{"compound": "CsCl-type MgPd", "system": "uniaxial [001] strain of +2%", "method": "GGA-PBEsol", "minimum optical phonon frequency ω_min at the Γ point (imaginary modes negative) [cm-1]": 249.2}
{"compound": "ordered Mg0.8Hg0.2O", "space_group": "Immm", "method": "SevenNet-l3i5+D3(BJ) (machine-learned potential)", "minimum optical phonon frequency ω_min at the Γ point (imaginary modes negative) [cm-1]": -79.66}
{"compound": "2H-GaP", "system": "biaxially strained by +1% in the (10-10) plane", "method": "CHGNet 0.3.0 (machine-learned potential)", "minimum optical phonon frequency ω_min at the Γ point (imaginary modes negative) [cm-1]": 69.17}
{"compound": "Sn11Si", "space_group": "Cm", "method": "PET-OMat-S (machine-learned potential)", "minimum optical phonon frequency ω_min at the Γ point (imaginary modes negative) [cm-1]": 23.84}
{"compound": "FeAs2", "space_group": "Pnnm", "method": "r²SCAN", "minimum optical phonon frequency ω_min at the Γ point (imaginary modes negative) [cm-1]": 134.8}
{"compound": "Hg2AsI", "space_group": "R3m", "method": "LDA", "minimum optical phonon frequency ω_min at the Γ point (imaginary modes negative) [cm-1]": 23.38}
{"compound": "WTe2", "space_group": "R3m", "method": "rVV10", "minimum optical phonon frequency ω_min at the Γ point (imaginary modes negative) [cm-1]": 115.2}
{"compound": "ScAlP2", "space_group": "P3m1", "system": "at 1 GPa", "method": "GGA-PBE", "minimum optical phonon frequency ω_min at the Γ point (imaginary modes negative) [cm-1]": 71.32, "average ε∞": 8.805, "n∞ (orientational average)": 2.967}
{"compound": "CsO", "space_group": "Immm", "system": "pressurized to 1 GPa", "method": "GGA-PBE", "minimum optical phonon frequency ω_min at the Γ point (imaginary modes negative) [cm-1]": 67.46}
{"compound": "ordered HTa0.5Nb0.5O3", "space_group": "R3", "method": "GGA-PBE", "minimum optical phonon frequency ω_min at the Γ point (imaginary modes negative) [cm-1]": -1472}
{"compound": "BP", "space_group": "P6_3/mmc", "method": "rev-vdW-DF2", "minimum optical phonon frequency ω_min at the Γ point (imaginary modes negative) [cm-1]": 43.61}
{"compound": "ordered In0.5Ga0.5N", "space_group": "P3m1", "method": "LDA", "minimum optical phonon frequency ω_min at the Γ point (imaginary modes negative) [cm-1]": 106.4}
{"compound": "Cr3Ga", "space_group": "Pm-3n", "method": "MACE-MPA-0 (machine-learned potential)", "minimum optical phonon frequency ω_min at the Γ point (imaginary modes negative) [cm-1]": 143.9}
{"compound": "CdO", "space_group": "F-43m", "system": "biaxially strained by -1% in the (110) plane", "method": "LDA", "minimum optical phonon frequency ω_min at the Γ point (imaginary modes negative) [cm-1]": 353.3}
{"compound": "4H-SiC", "space_group": "P6_3mc", "system": "biaxially strained by +3% in the (0001) plane", "method": "GGA-PBE", "minimum optical phonon frequency ω_min at the Γ point (imaginary modes negative) [cm-1]": 190.2, "average ε∞": 7.293, "n∞ (orientational average)": 2.701, "optical birefringence (extraordinary minus ordinary)": -0.002, "experiment": "SiC (4-layer polytype, P63mc): size of the birefringence = 0.0543 (doped, at 584 nm, interference fringes in a prism); unstrained SiC (4H, P63mc): electronic permittivity = 6.56 (in the basal plane), refractive index = 2.712"}
{"compound": "wurtzite ZnO", "method": "MACE-MPA-0+D3(BJ) (machine-learned potential)", "minimum optical phonon frequency ω_min at the Γ point (imaginary modes negative) [cm-1]": 91.21}